At the PET-OMat-S (machine-learned potential) level, Ga7P4N3 (R3m) shows a single-crystal elastic constant C44 of 50.71 GPa, a Voigt-Reuss-Hill Poisson ratio ν$_{VRH}$ of 0.245, a calculated Vickers hardness (empirical relation) of 8.476 GPa, an aggregate compressional wave velocity V$_{P}$ of 6.005 km s⁻¹, a polycrystalline shear wave velocity of 3.489 km s⁻¹ and a Debye temperature Θ$_{D}$ from the average sound velocity of 449.8 K.

At the r2SCAN+rVV10 level, CaMg$_{2}$P$_{2}$O$_{8}$ (P$\bar{3}$) shows a mean atomic volume of 13.3 Å^3/atom.

According to DFT-PBEsol, CuCNTe (R3m) has a computed electronic band gap of 1.39 eV.

According to DFT-r2SCAN, Hg$_{3}$ZnSTe$_{3}$ (R3m) (-1.2% biaxial strain in the (11-20) plane) has a computed electronic band gap of 0.31 eV.

According to AM05, MnIn (P4/mmm) (remark: without LO-TO splitting) has an ω$_{max}$(Γ) of 228 cm^-1.

According to SevenNet-l3i5 (machine-learned potential), TaNbGe (Fmmm) has a mean atomic volume of 17.3 Å^3/atom.

At the DFT-HSE06 level, Rb$_{2}$Ga$_{2}$SeTe$_{3}$ (C2) shows a computed direct gap E$_{g}$,dir of 2.248 eV.

According to DFT-r2SCAN, Hf$_{4}$AgCu (P4/mmm) has a mean atomic volume of 19.5 Å^3/atom.

According to DFT-r2SCAN, NaLi$_{2}$Sb (R3m) has a CBM effective mass of 0.20 m_e.

At the PET-OMat-S+D3(BJ) (machine-learned potential) level, In$_{5}$P$_{2}$Sb$_{3}$ (I$\bar{4}$m2) shows a frequency of the lowest Γ-point optical mode (negative values denote imaginary frequencies) of 31.60 cm^-1.

According to optB86b-vdW, Be$_{2}$SnSiP$_{4}$ (I$\bar{4}$) has a harmonic average of the effective mass of holes over crystal directions of 0.266 m_e.

According to DFT-r2SCAN, Na$_{5}$PS (P4/mmm) has a calculated density of 1.949 g cm⁻³, an avg. NN distance r$_{NN}$ of 2.873 Å, a lattice parameter along the a axis of 4.676 Å, a unit-cell parameter c of 6.935 Å and an average distance from the Na site to its first coordination shell of 3.110 Å.

At the DFT-PBEsol level, In$_{3}$GaAlP$_{5}$ (Cm) (remark: doubtful) shows an ε$_{s}$ of 13.1.

According to r2SCAN+D3(BJ), Sr$_{4}$Br$_{3}$Cl$_{5}$ (Pm) has a formation energy of -2.79 eV atom⁻¹.

At the r2SCAN+D3(BJ) level, In$_{4}$GaAs$_{3}$Sb$_{2}$ (R3m) shows a mean atomic volume of 29.6 Å^3/atom.

According to SevenNet-l3i5 (machine-learned potential), MnInAl (P4$_{2}$/mmc) (remark: not the ground state) has a bulk elastic modulus of 83 GPa.

According to DFT-r2SCAN, Ag$_{3}$LiS$_{2}$ (R$\bar{3}$m) (remark: doubtful: it relaxed to a cell whose proportions differ from the given one's by over 8%) has a single-crystal elastic constant C44 of 1.65 GPa.

According to r2SCAN+SOC, Ca$_{2}$ZrTiN$_{4}$ (P4mm) has a mean atomic volume of 14.7 Å^3/atom.

At the MACE-MPA-0 (machine-learned potential) level, MnP-type NiSi shows a mean atomic volume of 12.1 Å^3/atom. In the lab, NiSi (Pnma) shows a volume of 12.09 Å³/atom (diffraction).

According to DFT-PBEsol, GaAl2P2As (I-4m2) has a formation energy of -0.47 eV atom⁻¹.

According to HSE12, BaAg4La (F-43m) has a mean atomic volume of 25.4 Å^3/atom.

According to DFT-PBEsol, Ga2Al5As2Sb5 (R3m) has a frequency of the lowest Γ-point optical mode (negative values denote imaginary frequencies) of 28.87 cm^-1.

According to MACE-MPA-0 (machine-learned potential), CaNiAg (Imma) has a Voigt–Reuss–Hill shear modulus of 29.96 GPa, an E$_{VRH}$ of 77.38 GPa, a Voigt-Reuss-Hill Poisson ratio ν$_{VRH}$ of 0.291, an aggregate compressional wave velocity V$_{P}$ of 4.112 km s⁻¹, a polycrystalline shear wave velocity of 2.231 km s⁻¹ and a Debye temperature Θ$_{D}$ from the average sound velocity of 277.7 K.

At the AM05 level, FeSi$_{4}$ (Fmmm) shows a density of states N(E) averaged over approximately E$_{F}$ ± 0.4 eV of 0.363 states/eV per atom.

According to DFT-PBEsol, SrPt$_{2}$Hg$_{3}$ (P6/mmm) (+1.12% shear strain between [0001] and [11-20]) has an avg. NN distance r$_{NN}$ of 2.867 Å, a shortest Hg–neighbor distance in the first coordination shell of 2.755 Å and a distance from mercury to the furthest atom in its first coordination sphere of 2.958 Å.

According to DFT-PBEsol, Lu$_{2}$CuAl$_{3}$ (Cm) has a formation energy of -0.43 eV atom⁻¹.

According to DFT-PBEsol, SrNiP (P$\bar{6}$m2) has a bulk elastic modulus of 87 GPa.

According to DFT-PBEsol, Mg3HgIr2Cu6 (R3m) has an aggregate compressional wave velocity V$_{P}$ of 4.565 km s⁻¹, a polycrystalline shear wave velocity of 2.285 km s⁻¹ and a Debye temperature Θ$_{D}$ from the average sound velocity of 313.2 K.

According to DFT-HSE06, TiAs$_{2}$ (P6$_{4}$22) has a formation energy of -0.52 eV atom⁻¹.

According to DFT-r2SCAN, NaLaBi$_{2}$O$_{6}$ (R3) has a frequency of the lowest Γ-point optical mode (negative values denote imaginary frequencies) of 103.1 cm^-1, a one-third of the trace of the high-frequency dielectric tensor of 6.802 and an orientationally averaged refractive index in the long-wavelength limit of 2.608.

According to r2SCAN+SOC, Cu$_{3}$BiTe$_{4}$ (I4/mmm) has a formation energy of 0.12 eV atom⁻¹.

At the MACE-MPA-0 (machine-learned potential) level, TaNb$_{3}$As$_{2}$P$_{2}$ (Cm) (-3.6% biaxial strain in the (001) plane) shows a frequency of the lowest Γ-point optical mode (negative values denote imaginary frequencies) of 112.1 cm^-1.